DFT results

## HfTi3O8 (Immm), -0.8% uniaxial strain along [100]
DFT-PBEsol results
remark: doubtful
electron effective mass: 0.98 electron masses

## V3Co (Pm-3n), +2% biaxial strain in the (110) plane, other dimensions held
MEAM (force field) results
energy relative to the unstrained cell: 11.42 meV/atom
mean in-plane stress, positive in tension: 6.806 GPa

## KSbF4 (C2)
DFT-r2SCAN results
elastic Debye temperature: 203.2 K

## Ag4In3 (I4/mmm), at p = 10 GPa
DFT-r2SCAN results
lattice constant a: 3.537 Å
lattice constant c: 20.30 Å
density: 10.14 g/cm³
mean distance to the nearest neighbour: 2.820 Å
shortest distance from In to its first shell of neighbours: 2.795 Å
longest distance from In to its first shell of neighbours: 3.056 Å

## TiIrCu4 (F-43m), biaxial ε_∥ = -1.2%, (001) plane
DFT-PBEsol results
volume: 12.1 Å³ per atom

## SiSSe (Ima2)
MGGAC results
electron effective mass: 0.87 electron masses

## RbCoGaF6 (P312)
MGGAC results
magnetic moment: 0.33 μB per atom

## Ni7Pb (P-6m2)
SevenNet-0 (machine-learned potential) results
bulk modulus: 155 GPa

## WCoCu4 (F-43m)
DFT-HSE06 results
magnetic moment: 0.19 μB per atom

## BiSCl (Pnma), on the lattice of BiSBr
PBEsol+D3(BJ) results
electron effective mass: 0.45 electron masses

## Ga5Al3Sb8 (R3m)
LAK results
remark: doubtful: it includes the strain energy of another functional's geometry
formation energy: -0.26 eV per atom

## LaBiH2I4 (C2/m)
r²SCAN+D3(BJ) results
formation energy: -0.99 eV per atom

## Au4Ag2Li3 (C2/m)
PET-OMat-S (machine-learned potential) results
shear modulus (Hill average): 22.97 GPa
Young's modulus (Hill average): 62.36 GPa
Poisson's ratio (Hill average): 0.357
longitudinal speed of sound in a polycrystal: 3.025 km/s
transverse speed of sound in a polycrystal: 1.425 km/s
elastic Debye temperature: 186.7 K

## C9H6CrO3 (P21/m), at 1 GPa
PET-OMat-S+D3(BJ) (machine-learned potential) results
volume: 10.2 Å³ per atom
expt.: C9H6CrO3 (P21/m) at ambient pressure: volume 11.10 Å³/atom (100 K, diffraction)

## YAuSnS3 (Cmcm), +1.5% biaxial strain in the (001) plane
DFT-r2SCAN results
volume: 24.9 Å³ per atom

## Ag3TlGa2Se6 (I-4)
PET-OMAD-S (machine-learned potential) results
elastic constant C44: 21.18 GPa
Poisson's ratio (Hill average): 0.364
longitudinal speed of sound in a polycrystal: 3.487 km/s
transverse speed of sound in a polycrystal: 1.611 km/s
elastic Debye temperature: 183.2 K